First-principles data

tetragonal SnCsClI2 (P4/mmm, tetragonal) by GW (G0W0@PBE) -> calculated min. direct gap 1.033 eV
tetragonal NdMg (P4/mmm, tetragonal) by r2SCAN meta-GGA -> cell volume per atom 31 Å^3/atom [experiment: NdMg (Pm-3m): volume = 28.96 Å³/atom (diffraction)]
trigonal Al2InAs3 (P3m1, trigonal) by DFT (PBEsol) -> Voigt–Reuss–Hill shear modulus 34.34 GPa, Young's modulus (Voigt–Reuss–Hill average) 87.79 GPa, C11 118.1 GPa, C12 42.89 GPa, C13 35.97 GPa
chalcopyrite MgSiN2 (I-42d), -3.6% biaxial strain in the (001) plane by DFT (PBEsol) -> cell volume per atom 10 Å^3/atom
NaEuZn2 (P4/mmm), at 2 GPa by DFT (PBE) -> cell volume per atom 23 Å^3/atom
cubic GaAs, +1% uniaxial strain along [111] by bond-order (force field) (remark: without LO-TO splitting) -> maximum zone-center phonon frequency (no LO-TO splitting) 304 cm-1 [experiment: unstrained GaAs (F-43m): highest zone-centre phonon = 267.5 cm⁻¹ (zone-centre TO phonon)]
tetragonal Ga8FeDy2 (P4/mmm, tetragonal) by DFT (PBE) -> cell volume per atom 18 Å^3/atom
Ni3Cu3Sn2 (Pmm2), +2.4% uniaxial strain along [001] by RPBE -> calculated energy band gap 0.0 eV
InGaS2 (P3m1), on the lattice of InGaSe2 by HSE06@PBE -> calculated min. direct gap 1.229 eV
cubic GeSiO4 (F-43m, cubic), on the lattice of SnSiO4 by r2SCAN meta-GGA -> electron effective mass 0.39 m0
pretulite (ScPO4), -0.75% uniaxial strain along [110] by DFT (PBEsol) -> calculated energy band gap 4.7 eV [experiment: unstrained ScPO4 (I41/amd): optical gap = 7.5 eV (powder, exciton peak in VUV luminescence excitation spectrum)]
WIr2Al (Fm-3m) by MACE-MPA-0 (machine-learned potential) -> C11 92.13 GPa, C12 350.3 GPa, C44 -81.01 GPa
trigonal YOF, -2.4% biaxial strain in the (0001) plane by DFT (PBEsol) -> unit-cell edge length a 3.671 Å, lattice parameter c 19.21 Å, density ρ 5.507 g/cm³, average distance from each atom to its closest neighbor 2.259 Å, shortest F–neighbor distance in the first coordination shell 2.377 Å, longest F–neighbour distance in the first coordination sphere 2.697 Å [experiment: unstrained YOF (rhombohedral, R-3m): a = 3.826, c = 18.97 Å (hexagonal axes), density = 5.23 g/cm³ (powder, X-ray density, X-ray diffraction)]
B3 ZnO by DFT (PBEsol) -> calculated energy band gap 0.6 eV [experiment: band gap = 3.27 eV (zinc blende)]
orthorhombic BiSb3Se2Te4 (Imm2, orthorhombic) by DFT (PBE) (remark: doubtful: it includes the strain energy of another functional's geometry) -> formation energy per atom 0.0 eV/atom
2H-TaS2 by optB88-vdW -> formation energy per atom -1.3 eV/atom [experiment: formation enthalpy = -354 kJ/mol (powder, Kubaschewski's thermochemical tables)]
PtTaS4, freestanding sheet by PET-MAD-S 1.6 (machine-learned potential) (remark: without LO-TO splitting) -> maximum zone-center phonon frequency (no LO-TO splitting) 334 cm-1
tetragonal AlTlSb2 (P-4m2, tetragonal) by PET-OMAD-S (machine-learned potential) -> Voigt–Reuss–Hill shear modulus 19.38 GPa, Young's modulus (Voigt–Reuss–Hill average) 50.71 GPa, C11 76.84 GPa, C12 21.63 GPa, C13 35.28 GPa, C33 58.48 GPa
hexagonal GaYMg (P-62m, hexagonal) by DFT (PBEsol) -> density ρ 4.623 g/cm³, average distance from each atom to its closest neighbor 2.879 Å, unit-cell edge length a 7.203 Å, lattice parameter c 4.387 Å, Y-site bond length averaged over the 15 nearest neighbours 3.366 Å [experiment: a = 7.269, c = 4.42 Å (293 K, diffraction)]
SnGeSSe, sheet, +4% biaxial strain in its plane by DFT-LDA (remark: doubtful) -> ionization potential (IP) 5.3 eV
Ga3Se2S, freestanding sheet, -1.5% biaxial strain in its plane by HSE06@PBE -> ionization potential (IP) 6.5 eV
monoclinic Ti3ZrSi4 (Pm, monoclinic), +2.25% shear strain between [001] and [010] by PET-OMat-S (machine-learned potential) -> strain energy per atom 3.409 meV atom⁻¹, shear stress 3.084 GPa
tetragonal Zr2CaBaO6 (P4/mmm, tetragonal), at 12 GPa by DFT (PBE) (remark: doubtful) -> directional harmonic mean hole mass ⟨1/mh*⟩⁻¹ 1.221 m0
CuCd2GaS4 (Cm) by MACE-MPA-0 (machine-learned potential) -> formation energy per atom -0.6 eV/atom
orthorhombic Pt2FeRe (Pmmm, orthorhombic), on the lattice of MnFePt2 by r2SCAN meta-GGA -> electronic density of states near the Fermi level (within about 0.4 eV) 0.921 states/eV per atom, highest spin moment of any atom 3.117 Bohr magnetons
GeTe, freestanding sheet, +2% biaxial strain in its plane by DFT (PBEsol) -> ionization potential (IP) 4.3 eV
In2SeS (P-6m2) by PET-OMat-S+D3(BJ) (machine-learned potential) -> lowest ω_opt(Γ) (< 0 if imaginary) 18.89 cm-1
MnNi (R-3m) by DFT (PBEsol) (remark: doubtful) -> cell volume per atom 10 Å^3/atom [experiment: MnNi (P4/mmm): volume = 11.89 Å³/atom (diffraction)]
rhombohedral ZnK4PAs (R3m, rhombohedral) by PET-OMAD-S (machine-learned potential) -> lowest ω_opt(Γ) (< 0 if imaginary) 39.96 cm-1
rhombohedral AlBiO3 (R3c, rhombohedral) by DFT-LDA -> calculated min. direct gap 2.932 eV
orthorhombic In6P5As (C222, orthorhombic), +1.2% biaxial strain in the (001) plane by GFN1-xTB (tight binding) -> strain energy per atom 1.723 meV atom⁻¹, mean in-plane normal stress in the tension-positive convention 0.852 GPa
tetragonal ZnMgO2 (P-4m2, tetragonal), -1.5% biaxial strain in the (001) plane by PBE+U+D3(BJ) -> mean clamped-ion dielectric constant 3.692